When Nb2W3Mo2 (space group Fmm2) is calculated with r2SCAN meta-GGA, the electronic DOS in a window of about ±0.4 eV centered on the Fermi energy is 0.540 states/eV per atom.
We ran HSE06 hybrid DFT on the (110) surface of PbSnTe2 (space group P4/mmm) (9.5 Å film) and found that its ionization energy is 4.39 eV.
When the (11-20) surface of CoAl (space group P-6m2) (6.8 Å film) is calculated with DFT (PBEsol), the surface energy is 2.26 J/m^2.
We ran DFT (PBE) on the (110) surface of HgTe (space group F-43m) (14.1 Å film) and found that its mean nearest-neighbour distance is 2.826 Å, its film thickness (nucleus to nucleus) is 12.23 Å and its minimum atomic pair distance r_min is 2.808 Å.
We ran DFT (PBE) on CoCu (space group P-6m2) and found that its electronic DOS in a window of about ±0.2 eV centered on the Fermi energy is 0.975 states/eV per atom, its mean magnitude of the group velocity on the Fermi surface is 3.201 10⁵ m/s, its spin polarisation in the vicinity of the Fermi level is -64.51 % and its maximum site-projected spin moment is 1.585 Bohr magnetons.
When a Bi-for-Se substitution (Bi_Se) in a sheet of Sb₂SeTe₂ (+1.2% in-plane biaxial strain, 1 in 7 substituted) is calculated with HSE06 hybrid DFT, the calculated largest energy gap near the Fermi level is 0.374 eV, the calculated energy gap between occupied and unoccupied states is 0.092 eV and the maximum site-projected spin moment is 0.144 Bohr magnetons.
We ran DFT (PBE) on a rutile-type RuO₂(100) slab (8.9 Å thin film) and found that its E_vac − EF is 5.72 eV. When RuO2 (tetragonal, P42/mnm) is measured, the work function is 5.2 eV.
When Mg3STe2 (space group C2/m) is calculated with r2SCAN meta-GGA, the ΔEf is -1.14 eV per atom.
When BaZrAl₄SiGe₃ (space group Pm) is calculated with DFT (PBE) (remark: doubtful: the k-mesh, or the interpolation on it, may be too coarse), the electronic DOS in a window of about ±0.4 eV centered on the Fermi energy is 0.382 states/eV per atom.
We ran DFT (PBE) on a neutral vacant W site (Va_W) (next to 5 Ge and 5 Si) in W₂MoGe₂Si₄ (space group Cm) (relative to the pure elements, supercell of 27 atoms) and found that its defect formation energy is 2.12 eV.
We ran r2SCAN meta-GGA on a sheet of 1T-TaSe2 (space group P-3m1) (2 layers) and found that its E_vac − EF is 4.84 eV. In the lab, TaSe2 (P63/mmc) shows a work function of 5.5 eV (film, 4 layers, in-situ ultraviolet photoemission).
We ran PW91 on a Sn-for-Y substitution (Sn_Y) in AgAuY₂O₄ (space group P6̄m2) (1 out of 8) (remark: doubtful: it includes the strain energy of another functional's geometry) and found that its substitution energy is 6.16 eV.
We ran DFT (PBE) on Cu₂CdSn (space group P6̄m2) and found that its second-order elastic constant C13 is 58.95 GPa, its second-order elastic constant C33 is 114.8 GPa, its second-order elastic constant C44 is 23.48 GPa, its VRH Poisson's ratio is 0.412, its polycrystalline longitudinal sound velocity is 3.432 km s⁻¹ and its polycrystalline transverse sound velocity is 1.329 km s⁻¹.
We ran optB88-vdW on a TiNbRu₂(110) slab (space group Fm3̄m) (6.6 Å thin film) (remark: doubtful: it includes the strain energy of another functional's geometry) and found that its surface energy is 2.37 J/m^2.
When a RuCoAl₂(100) slab (space group P2₁) (9.3 Å thin film) is calculated with DFT (PBE), the E_vac − EF is 4.43 eV.
We ran DFT-LDA on a Ti₂ZrCN₂(112̄0) slab (space group P3m1) (6.2 Å thin film) and found that its electronic DOS in a window of about ±0.2 eV centered on the Fermi energy is 0.464 states/eV per atom.
We ran DFT (PBEsol) on Pt₂Si (space group P31m) and found that its electronic DOS in a window of about ±0.4 eV centered on the Fermi energy is 0.199 states/eV per atom.
When a Ga₂Al₃P₂As₃(100) slab (space group Imm2) (8.0 Å thin film) is calculated with DFT (PBEsol), the ionization energy is 5.30 eV.
When a neutral vacant Al site (Va_Al) (4-fold site) in Al₄GeO₈ (space group C2/m) (simulation box of 26 atoms) is calculated with r2SCAN meta-GGA, the net magnetic moment of the simulation cell (spin only) is 3 Bohr magnetons and the maximum site-projected spin moment is 0.680 Bohr magnetons.
We ran DFT (PBE) on TiGeSi₂N₄O₂ (space group P1) and found that its unit-cell parameter a is 5.122 Å, its length of lattice vector b is 5.460 Å and its unit-cell parameter c is 5.464 Å.
When a Ga₃SbS₄(100) slab (space group I4/mmm) (5.4 Å thin film) is calculated with DFT (PBEsol), the mean nearest-neighbour distance is 2.493 Å, the film thickness (nucleus to nucleus) is 2.838 Å and the minimum atomic pair distance r_min is 2.463 Å.
When a neutral Ag-on-Si antisite in SrAg2Si2 (space group I4/mmm) (25-atom cell, from the pure elements) is calculated with MACE-MPA-0 (machine-learned potential), the defect formation energy is 0.60 eV.
We ran MACE-MPA-0 (machine-learned potential) on a TaNb₅N₆(101̄0) slab (space group P6̄2m) (4.4 Å thin film) and found that its surface energy is 2.53 J/m^2.
When a SiSn(101̄1) slab (space group R3̄m) (film thickness: 7.1 Å, termination: H) is calculated with DFT (PBEsol) (remark: doubtful: the gap is so narrow that the bands may be crossed or inverted), the calculated VBM–CBM gap is 0.10 eV.